- vanadium tungsten nitride VWN2 in Pmn2_1, No. 31, (001) biaxial strain, ε = +3%: r2SCAN meta-GGA theoretical energy band gap 0.00 eV
- ordered W0.5Mo0.5SeTe in P-6m2, No. 187, (0001) biaxial strain, ε = -2.4%: rev-vdW-DF2 electron effective mass m* 0.41 m₀
- ordered Si0.5Ge0.5 in Pmma, No. 51, (100) biaxial strain, ε = -2.4%: PW91 lowest zone-centre optic mode frequency (negative when imaginary) 91.94 cm⁻¹
- ordered Sn0.5Ge0.125Si0.375 in Pmm2, No. 25, (010) biaxial strain, ε = +2.4%: r2SCAN meta-GGA V/N 28.4 Å3/atom
- elemental phosphorus, 2D form, uniaxial Δa/a0 = +1.6%, with a the shortest lattice vector: PET-OMat-S (machine-learned potential) strain-induced change in total energy 2.488 meV/atom, uniaxial stress (tension positive) 1.329 N/m
- lead niobium oxide PbNbO3 in Pm-3m, No. 221: SevenNet-l3i5 (machine-learned potential) V/N 14.0 Å3/atom
- r-boron nitride: optB86b-vdW V/N 8.8 Å3/atom [expt.: BN (F-43m): volume = 5.91 Å³/atom (diffraction)]
- barium tin niobium oxide Ba2SnNbO6 in P4/mmm, No. 123: r2SCAN meta-GGA (remark: doubtful: it includes the strain energy of another functional's geometry) E_f -2.81 eV/atom
- molybdic oxide-II in P2_1/m, No. 11: HSE06@PBE theoretical energy band gap 3.45 eV [expt.: MoO3 (orthorhombic alpha-MoO3, Pnma): band gap = 3.2 eV]
- strontium calcium molybdenum oxide Sr2CaMoO6 in I4/m, No. 87: DFT (PBEsol) electron effective mass m* 0.95 m₀
- ordered Sn0.5Ge0.5Te in C2/m, No. 12, ordered variant in C2/m: RPBE (remark: doubtful: it includes the strain energy of another functional's geometry) relative energy vs. C2 ordering 5.749 meV/atom
- CoPtCu intermetallic in P3m1, No. 156, (0001) biaxial strain, ε = -1.6%: MACE-MPA-0 (machine-learned potential) strain-induced change in total energy 8.542 meV/atom, ⟨σ∥⟩ (tension positive) -6.717 GPa
- WMoGeSi3 in Pm, +1% biaxial strain in the (001) plane: DFT (PBEsol) V/N 13.9 Å3/atom
- IrAl3 intermetallic in Pmm2, No. 25: DFT (PBE) density of states within about 0.2 eV of the Fermi energy 0.241 states/eV per atom, ⟨vF⟩ 4.739 10⁵ m/s
- Fe2PtNi intermetallic in P2/m, No. 10: DFT (PBEsol) magnetization M 1.61 μ_B/atom
- Ni2AuSn intermetallic in P4/mmm, No. 123, (001) biaxial strain, ε = +2.4%: DFT (PBE) perpendicular strain ε⊥ along the (001) normal -3.840 %
- lithium chromium sulfide LiCrS2 in P-3m1, No. 164: CHGNet 0.3.0 (machine-learned potential) (remark: not the ground state) Hill-averaged shear modulus GH 24.85 GPa, aggregate Young's modulus Y (VRH) 65.60 GPa, elastic modulus C11 107.9 GPa, elastic modulus C12 50.61 GPa, elastic modulus C13 37.06 GPa, elastic modulus C33 86.93 GPa
- ThCr2Si2-type BaPd2As2 in I4/mmm: DFT (PBE) mass density 7.627 g/cc, mean nearest-neighbour distance 2.770 Å, lattice parameter a 4.524 Å, lattice constant c 10.64 Å, average of the 16 shortest interatomic distances from the Ba site 3.492 Å [expt.: a = 4.489, c = 10.322 Å (ThCr2Si2-type tetragonal, single crystal, 300 K, powder X-ray diffraction)]
- ordered Ga0.6In0.4P in R3m, No. 160: DFT (PBE) E_f -0.31 eV/atom
- Ag4CuInSn2 intermetallic in Pm, No. 6, (010) biaxial strain, ε = -1%: DFT (PBEsol) V/N 19.4 Å3/atom
- GaIn3As3Sb in Pmm2: MACE-MPA-0 (machine-learned potential) Debye temperature derived from elastic moduli 213.1 K
- LaScB2O6 in R-3, No. 148, under uniaxial strain of +0.75% in the [11-20] direction: PBE0 theoretical energy band gap 7.45 eV
- MnCo6Ni5 intermetallic in P3m1, No. 156: r2SCAN meta-GGA density of states within about 0.4 eV of the Fermi energy 0.801 states/eV per atom, spin polarization around the Fermi energy -63.44 %, largest single-site spin moment (m_max) 3.345 μ_B
- beryllium selenate in I-4, No. 82: LAK E_f -1.48 eV/atom [expt.: BeSeO4 (phase not stated): formation enthalpy = -890.36 kJ/mol (298.15 K)]